DFT results

[DFT (PBEsol)] Mg2PbS3 (space group No. 164): elastic stiffness c13 = 48.64 GPa, elastic stiffness c33 = 130.6 GPa, elastic stiffness c44 = 49.17 GPa, Poisson's ratio (Hill) = 0.259, polycrystalline longitudinal sound velocity = 5.092 km/s, transverse acoustic velocity v_T in polycrystalline form = 2.904 km/s
[PET-MAD-S 1.6 (machine-learned potential)] CdSiN2 (space group No. 122): mean atomic volume = 11.8 A^3/atom
[hybrid DFT (HSE06)] YScV2O8 (space group No. 82), ε_biax = +0.75% in the (001) plane: theoretical E_gap = 4.05 eV
[DFT (PBEsol)] Ag3CuCl4 (space group No. 121), ε_biax = +1.2% in the (100) plane (remark: without LO-TO splitting): maximum zone-center phonon frequency (no LO-TO splitting) = 241 cm-1
[PBEsol+SOC] Sr3FeO (space group No. 221): average DOS within approximately ±0.4 eV of the Fermi level = 1.324 states/eV per atom, maximum local spin moment = 2.835 μB, magnitude of the largest atomic orbital magnetic moment = 0.219 μB
[hybrid DFT (HSE06)] CaRu2BGe2 (space group No. 123): average DOS within approximately ±0.2 eV of the Fermi level = 0.262 states/eV per atom
[PET-MAD-S 1.6 (machine-learned potential)] Ta5Mo (space group No. 123): formation energy from the elements = -0.08 eV atom⁻¹
[DFT (LDA)] cubic BAs, +1.5% [001] uniaxial strain: mean atomic volume = 13.4 A^3/atom; vs observed: unstrained BAs (F-43m): volume 13.63 Å³/atom (diffraction)
[hybrid DFT (HSE06)] LaPt3Al2 (space group No. 191): highest Gamma-point phonon wavenumber of the calculated cell = 425.1 cm-1
[hybrid DFT (HSE06)] V2Pt3 (space group No. 139): average DOS within approximately ±0.2 eV of the Fermi level = 0.448 states/eV per atom, isotropic shear modulus μ (Hill approximation) = 130.9 GPa, polycrystalline Young's modulus (Hill) = 338.1 GPa, elastic stiffness c11 = 575.1 GPa, elastic stiffness c12 = 103.1 GPa, elastic stiffness c13 = 161.1 GPa
[LAK] NbRu2Pt (space group No. 123), +2.25% shear, axes [100] and [001]: average DOS within approximately ±0.2 eV of the Fermi level = 0.715 states/eV per atom, average Fermi velocity = 4.776 10⁵ m/s, E(ε) − E(0) = 4.691 meV per atom, τ_shear = 4.395 GPa
[r2SCAN-L] LiSi2Sb3 (space group Imm2): mean atomic volume = 27.9 A^3/atom
[hybrid DFT (HSE06)] Al4GaN5 (space group Immm): theoretical min. direct gap = 4.838 eV
[AM05] ordered Si0.5Ge0.25Sn0.25 (space group No. 160), +2.4% equibiaxial strain in (0001), other strain components zero: average DOS within approximately ±0.2 eV of the Fermi level = 0.033 states/eV per atom
[PET-OMAD-S (machine-learned potential)] Ge3SiC4 (space group Pm): formation energy from the elements = 0.75 eV atom⁻¹
[DFT (PBEsol)] Ba2VSbO6 (space group No. 225): theoretical E_gap = 0.00 eV